Calculated properties

* ScBiSbInO6 (R3): DFT-PBEsol average volume per atom 14.2 Å3/atom
* K2H2Se (C2/c, no. 15): DFT-PBEsol VRH shear modulus G 7.06 GPa, Young's modulus E in the Hill approximation 18.77 GPa, polycrystalline Poisson's ratio ν (Hill average) 0.329, aggregate compressional wave velocity V_P 3.383 km/s, shear sound speed (polycrystalline) 1.706 km/s
* Sr2GaSn (Amm2, no. 38): DFT-r2SCAN (remark: doubtful) intrinsic resistivity at 300 K 63.1 μΩ-cm
* TiV4W (F-43m), -2% biaxial strain in the (001) plane: SevenNet-l3i5 (machine-learned potential) average volume per atom 14.5 Å3/atom
* cubic SrTiO3 (Pm-3m), +1.12% shear strain between [110] and [001]: DFT-r2SCAN avg. NN distance r_NN 2.113 angstrom, shortest Ti nearest-neighbour distance 1.954 angstrom, distance from Ti to its farthest first-shell neighbor 1.954 angstrom
* K2TlCl3 (Immm): DFT-HSE06 lowest optical phonon frequency at Γ (imaginary shown as negative) 41.72 cm^-1
* rhombohedral BaBiO3 (R-3, no. 148), ε_[0001] = +0.8%, uniaxial: DFT-r2SCAN unit-cell edge length a 6.182 angstrom, unit-cell parameter c 15.08 angstrom, density ρ 7.872 g/cc, avg. NN distance r_NN 2.265 angstrom, shortest O nearest-neighbour distance 2.128 angstrom, distance from O to its farthest first-shell neighbor 2.298 angstrom; vs experiment: unstrained BaBiO3 (R-3): a = 6.179, c = 15.039 Å (diffraction); unstrained BaBiO3 (orthorhombic): density 7.88 g/cm³
* Rb2NiBr5 (I4mm, no. 107): DFT-HSE06 enthalpy of formation -1.29 eV/atom
* MgWS4 (P2/c, no. 13), (100) in-plane biaxial strain of -1.5%: PET-MAD-S 1.6 (machine-learned potential) average volume per atom 20.0 Å3/atom
* ordered GaTe0.5Se0.5 (R3m, no. 160), (0001) biaxial strain, ε_∥ = +3%, ε_⊥ = 0: HSE06+D3 avg. NN distance r_NN 2.530 angstrom, shortest Se nearest-neighbour distance 2.552 angstrom, distance from Se to its farthest first-shell neighbor 2.552 angstrom
* Ba2Rh2Ga (R-3m): DFT-HSE06 density of states within about 0.2 eV of the Fermi energy 0.450 states/eV per atom
* HfNbPd (P4/nmm): DFT-PBEsol average volume per atom 17.6 Å3/atom